Simulation summary

| Formula | Symmetry | System | experiment | Method | Calculated bandgap energy [eV] |
|---|---|---|---|---|---|
| ZrHfTiO | Immm | - | - | HSE06 | 0.0 |
| MgSO4 | I41/amd | - | - | HSE06 | 8.0 |
| BaScF5 | P4/mmm | - | - | LDA | 5.0 |
| GaCl | C2/m | +3.6% shear strain between [100] and [010] | - | B3LYP | 1.7 |
| Mg3Ti2Ru | P4/mmm | on the lattice of Mg3Sc2Ru | - | PBEsol+DMFT | 0.0 |
| V6N | P-31m | at the lattice parameters of Mn6N | - | HSE06 | 0.0 |
| GaAl2N3 | P3m1 | - | GaAl2N3 (alloy, P63mc): band gap 4.87 eV (film, optical transmittance and reflectance) | LDA | 3.1 |
| MgZn3TeS2Se | Amm2 | - | - | DD-r²SCANH+SOC | 2.1 |
| Ag2ZnGeTe4 | I-4 | - | - | r²SCAN | 0.4 |
| HgZnS2 | P3m1 | - | - | HSE06 | 1.3 |
| MgCN2 | R-3m | biaxially strained by +1% in the (11-20) plane | - | HSE06 | 5.0 |
| BaCa | P4/mmm | - | - | HSE06 | 0.0 |
| Li2MgSiSe4 | I-4 | - | - | r²SCAN50 | 6.3 |
| TaVIr2O8 | Immm | +1% equibiaxial strain in (001), other strain components zero | - | optB88-vdW | 0.0 |
| RbCN | Cc | at the lattice parameters of KCN | - | HSE06 | 6.6 |
| Pb2SSe | I41/amd | - | PbS0.5Se0.5 (alloy, Fm-3m): band gap 0.33 eV (300 K) | LDA (VWN) | 0.3 |
| GaAl4P2N3 | C2 | - | - | LMBJ | 2.4 |
| PbMgS2 | R-3m | - | - | HSE06 | 1.4 |
| CaMg2Pt3 | P4/mmm | - | - | HSE12 | 0.0 |
| Mo2Si | I4/mcm | - | - | SCAN | 0.0 |
| Na2LiInBrCl5 | P1 | - | - | r²SCAN | 4.1 |
| VRh2Cu | Ama2 | at the lattice parameters of VRh2Pt | - | r²SCAN | 0.0 |
| CoAl7 | Fm-3m | - | - | PBEsol+DMFT | 0.0 |
| LaTaAs | P4/nmm | - | - | HSEsol | 0.0 |